Computed values

Compound & Symmetry & System & Method & Remark & Result & lab value \\
\hline
YIn2N3 & Immm & (010) surface, 9.6 Å film & PBE0@PBE & - & calculated direct gap E_g,dir 1.964 eV & - \\
In4Sb3As & P-43m & - & CHGNet 0.3.0 (machine-learned potential) & - & mean atomic volume 34.6 Å³/atom & - \\
L12 AlCu3 & Pm-3m & - & PBE & - & DOS near E_F (about ±0.4 eV) 0.310 states/eV per atom & - \\
dicobalt boride & No. 140 & B-site Cl, site fraction 1/8 & PET-OMat-S (machine-learned potential) & - & substitution energy 4.50 eV & - \\
C1 Pb1 Si1 Sn1 & No. 8 & - & r²SCAN & doubtful & DOS near E_F (about ±0.4 eV) 0.279 states/eV per atom & - \\
ilmenite zinc metastannate (0001) & - & 9.5 Å thick film & PBE & - & electron affinity χ 4.95 eV & - \\
orthorhombic tridymite (silica) & No. 20 & (110)-oriented surface, 4.4 Å thick film & PBE+D4 & - & surface energy 0.69 J/m2 & SiO2 (amorphous): mean surface energy = 0.27 J/m² (surface enthalpy) \\
Cu1 Mg2 (010) & No. 70 & 8.9 Å thick film & LDA & doubtful: it includes the strain energy of another functional's geometry & surface energy 1.09 J/m2 & - \\
anti-Ruddlesden-Popper Ca4Sb2O & No. 139 & - & r²SCAN & - & unit cell dimension a 4.697 Å; length of lattice vector c 16.31 Å; density ρ 3.875 g/cm3; average nearest-neighbor distance 2.688 Å; average distance from Sb to its 9 nearest neighbors 3.294 Å & a = 4.677, c = 16.342 Å (diffraction) \\
Au1 Cu2 Mn3 Sn2 & No. 6 & - & PBE & doubtful: the cell and its end members may not have kept one structure & Mn3Cu3Sn2–Mn3Au3Sn2 mixing energy (Amm2 endmembers as reference) 4.193 meV atom⁻¹ & - \\
barium zirconate & No. 140 & O-site Cl (site 1 of 2), site fraction 1/18 & LDA & - & calculated largest gap near E_F 2.861 eV; calculated HOMO-LUMO gap 0.000 eV & undoped BaZrO3 (cubic perovskite, Pm-3m): band gap = 4.8 eV (powder, UV-visible spectroscopy) \\
I1 P1 Zn2 & No. 160 & - & SCAN & - & calculated largest gap near E_F 1.269 eV; calculated HOMO-LUMO gap 1.269 eV & - \\
Ge3SiO8 & C2 & neutral Ge vacancy (site 2 of 2), 24-atom cell & r²SCAN & - & calculated largest gap near E_F 3.505 eV; calculated HOMO-LUMO gap 3.505 eV & - \\
magnesium metasilicate & - & thin (001)-oriented layer, ≈7 Å thick, O → S substitution at the outermost O sites & HSE06@PBE & - & ionization energy 6.76 eV & - \\
Ga1 Sb1 V1 (0001) & No. 151 & 4.6 Å thick film & PBEsol & - & WF 4.26 eV & - \\
tetragonal strontium hafnate & - & - & PBEsol & - & mean atomic volume 13.5 Å³/atom & - \\